First-principles data

Au2CrO2 (space group #164), +0.5% biaxial strain in the (0001) plane by DFT (PBEsol) (remark: doubtful: the k-mesh, or the interpolation on it, may be too coarse) => magnetic moment 0.54 μB per atom
TiAg2 (space group Cmmm) by rSCAN => magnetic moment 0.60 μB per atom
FeGaInMn (space group #47) by HSE06 hybrid DFT => magnetic moment 1.66 μB per atom
FeHfIrZn (space group #216), on the lattice of TiFeIrZn by DFT (PBEsol) => magnetic moment 0.16 μB per atom
Se2Te2VW (space group #156) by DFT-LDA => magnetic moment 0.10 μB per atom
CrO2 (space group #225), on the lattice of WO2 by GAM => magnetic moment 0.67 μB per atom; vs measured: unstrained CrO2 (P42/mnm): saturation moment per atom = 0.677 μB
Ag5Cr (space group #65) by MS0 => magnetic moment 0.00 μB per atom
MnTe (space group Cmc21), +1.2% biaxial strain in the (100) plane by AM05+U => magnetic moment 0.00 μB per atom
GaMn (space group #198) by DFT (PBEsol) => magnetic moment 1.01 μB per atom
AuNiO2 (space group #194) by r2SCAN meta-GGA => magnetic moment 0.25 μB per atom
D03 Fe3Ge by r2SCAN+rVV10 => magnetic moment 1.77 μB per atom; vs measured: saturation moment per atom = 1.323 μB (saturation magnetisation)
InTi3Zn2 (space group #65) by DFT-LDA => magnetic moment 0.00 μB per atom
Al2CoFeMn2 (space group #139) by DFT (PBEsol) => magnetic moment 0.83 μB per atom
BaCl6Rh (space group #166) by r2SCAN meta-GGA => magnetic moment 0.12 μB per atom
GaGeMn (space group #129), -2.4% biaxial strain in the (100) plane by rVV10 => magnetic moment 0.59 μB per atom; vs measured: unstrained GaGeMn (P4/nmm): net moment = 0.553 μB/atom (at 4.2 K, from the saturation magnetisation)
half-Heusler GdPdSb by HSE06 hybrid DFT => magnetic moment 2.33 μB per atom